GW (G₀W₀@PBE) run on AgBiF4 in Cmmm finished: calculated direct band gap = 4.085 eV
HSEsol run on K6MnTe4 in P6_3mc, spins alternating (0001) planes finished: calculated direct band gap = 2.511 eV, largest local spin magnetic moment μ_spin = 4.429 Bohr magnetons
r2SCAN+D3(BJ) run on 51R-SiC in R3m finished: calculated direct band gap = 3.521 eV; vs measured: SiC (3C, F-43m): smallest direct gap 6.0 eV (298 K)
HSE06@PBE run on Ba2Hf7S16 in R-3 finished: calculated direct band gap = 2.889 eV
PBE+D3(BJ) run on ScTaCl8 in P2, +2.25% shear strain between [010] and [100] finished: calculated direct band gap = 2.139 eV
HSE06@PBE run on CaZn2S2Se in Imm2 finished: calculated direct band gap = 2.881 eV
PBE run on willemite-II silicon nitride finished: calculated direct band gap = 4.213 eV; vs measured: Si3N4 (cubic spinel, Fd-3m): band gap 4.8 eV (powder, soft X-ray absorption and emission spectroscopy)
HSE06@PBE run on MgZnSSe in Pmm2 finished: calculated direct band gap = 2.932 eV
HSE06@PBE run on cubic tungsten trioxide, +0.5% biaxial strain in the (001) plane finished: calculated direct band gap = 3.210 eV; vs measured: unstrained WO3 (P21/c): smallest direct gap 3.5 eV (direct optical gap, photoelectrochemical)
PBE run on BiSbSeTe2, sheet finished: calculated direct band gap = 0.975 eV
revPBE+D3(BJ) run on Al4Se3S in P3m1, +3% biaxial strain in the (0001) plane finished: calculated direct band gap = 1.607 eV
PBE run on Ga5AlP3As3 in Pmm2, -2% uniaxial strain along [001] finished: calculated direct band gap = 1.215 eV
HSEsol run on wurtzite magnesium oxide in P6_3mc, +5.4% shear strain between [1-100] and [0001] finished: calculated direct band gap = 4.846 eV; vs measured: unstrained MgO (Fm-3m): band gap 7.83 eV
HSE06@PBE run on Al4N3Cl3, sheet, on the lattice of Ga4N3Cl3 finished: calculated direct band gap = 4.533 eV
HSEsol run on MgV2O6 (magnesium metavanadate) in C2/m, at 10 GPa finished: calculated direct band gap = 4.295 eV
rev-vdW-DF2 run on WMoTe4 in P-6m2 finished: calculated direct band gap = 0.925 eV
B3LYP run on ZnSiN2 in P3m1, +1.2% biaxial strain in the (0001) plane finished: calculated direct band gap = 2.216 eV
HSE06@PBE run on M'-yttrium tantalate, +2% uniaxial strain along [010] finished: calculated direct band gap = 6.334 eV; vs measured: unstrained YTaO4 (C2/c): optical gap 5.0 eV (single crystal, absorption edge from Tauc plots of polarized transmittance)
HSE06@PBE run on Ge5Si in Imm2, -2% uniaxial strain along [100] finished: calculated direct band gap = 1.117 eV
HSE06 run on GeSb2SeTe3, sheet finished: calculated direct band gap = 0.685 eV
r2SCAN run on TiSn3S3Se5 in P3m1, +1% biaxial strain in the (0001) plane, other dimensions held finished: calculated direct band gap = 0.595 eV
rev-vdW-DF2 run on 3R-MoTe2 in R3m finished: calculated direct band gap = 1.067 eV; vs measured: MoTe2 (P63/mmc): smallest direct gap 1.06 eV (spectroscopic ellipsometry)
r2SCAN run on In3AlAs4 in R3m finished: calculated direct band gap = 0.302 eV
r2SCAN run on WMoS4, sheet, -1.5% biaxial strain in its plane finished: calculated direct band gap = 1.950 eV
PBE0@PBE run on CSiO4 in F-43m finished: calculated direct band gap = 8.354 eV
mBJ run on SnGe4Se3Te2 in R3m finished: calculated direct band gap = 0.432 eV
HSE06@PBE run on SrGeO3 in R32, at 5 GPa finished: calculated direct band gap = 3.263 eV; vs measured: SrGeO3 (cubic perovskite, Pm-3m) at ambient pressure: smallest direct gap 3.5 eV
PBE run on Ag2LiCl2Br in P3m1 finished: calculated direct band gap = 1.841 eV
LDA (VWN) run on spinel CdIn2O4 in Fd-3m finished: calculated direct band gap = 0.831 eV
PBE0@PBE run on Bi2As2SeTe2S3, sheet, on the lattice of Bi2Sb2SeTe2S3 finished: calculated direct band gap = 1.876 eV
PBE run on Ti2Pt2SiGe in P-4m2, -3.6% uniaxial strain along [100] finished: calculated direct band gap = 0.681 eV
PBE0@PBE run on cubic perovskite lead metastannate in Pm-3m finished: calculated direct band gap = 5.121 eV; vs measured: PbSnO3 (Fd-3m): band gap 2.8 eV (powder, UV-vis diffuse reflectance)